DFT results

Compound & Symmetry & System & Functional & Remark & Result & experimental value \\
\hline
Sn$_{2}$Sb$_{2}$Te$_{5}$ & #164 & - & LAK & doubtful: the gap is so narrow that the bands may be inverted & CBM effective mass 0.09 mₑ & - \\
HgBrI & #36 & - & vdW-DF-C09 & doubtful: it relaxed to a cell whose proportions differ from the given one's by over 8% & volume per atom 31.5 Å³/atom & - \\
SnFeNa$_{2}$S$_{4}$ & #42 & - & PBEsol & - & calculated density 2.969 g/cm3; average nearest-neighbor distance 2.403 Å; unit-cell parameter a 7.733 Å; cell parameter along the b axis 7.734 Å; unit-cell edge length c 13.05 Å; average distance from the Na site to its 4 nearest neighbors 2.723 Å & - \\
ordered Cd$_{0.4}$Hg$_{0.2}$Zn$_{0.4}$Te & #160 & R3m chemical order, 10% hetero-pairs & r²SCAN & - & calculated density 6.081 g/cm3; average nearest-neighbor distance 2.735 Å; unit-cell parameter a 4.511 Å; unit-cell edge length c 111.0 Å & - \\
Al$_{5}$Pt$_{2}$Ti & #139 & - & WC & - & electronic density of states near the Fermi level (within about 0.2 eV) 0.308 states/eV per atom & - \\
ZnCu$_{2}$SiS$_{2}$Te$_{2}$ & #5 & - & r²SCAN & - & optical transition energy (median) 4.622 eV & - \\
NiPd2Co & I4/mmm & - & HSE12 & - & electronic density of states near the Fermi level (within about 0.2 eV) 0.276 states/eV per atom; spin polarisation of the electronic states near the Fermi level -29.36 %; maximum local spin moment 2.553 μB & - \\
CaAgSb & Pnma & +1% biaxial strain in the (001) plane & PBEsol & - & volume per atom 24.2 Å³/atom & unstrained CaAgSb (Pnma): volume 24.75 Å³/atom (diffraction) \\
ZrCrNi4Te6 & Pm & - & rev-vdW-DF2 & - & volume per atom 22.6 Å³/atom & - \\
Zn$_{5}$Hf$_{3}$ & #47 & - & SevenNet-l3i5 (machine-learned potential) & - & lowest zone-center optical phonon frequency (negative if imaginary) 58.00 1/cm & - \\
AlPd$_{3}$Ni$_{3}$Ti$_{5}$ & #44 & under 3 GPa & r²SCAN & - & electronic density of states near the Fermi level (within about 0.4 eV) 1.022 states/eV per atom & - \\
In2BSbAs2 & Imm2 & +0.5% uniaxial strain along [100] & HSE06 & - & electronic density of states near the Fermi level (within about 0.2 eV) 0.044 states/eV per atom & - \\